First-principles data

According to HSE06, marcasite-type RuTe2 (Pnnm, #58) has a unit-cell edge length a of 5.268 Å, a b-axis length of 6.387 Å, a lattice parameter c of 4.019 Å, a density of 8.749 g/cm³ and a mean nearest-neighbour distance of 2.619 Å. As measured, it has a = 5.292, b = 6.404, c = 4.012 Å (diffraction, on the paper's own axes). As measured, RuTe2 (pyrite, Pa-3) has a density of 9.066 g/cm³.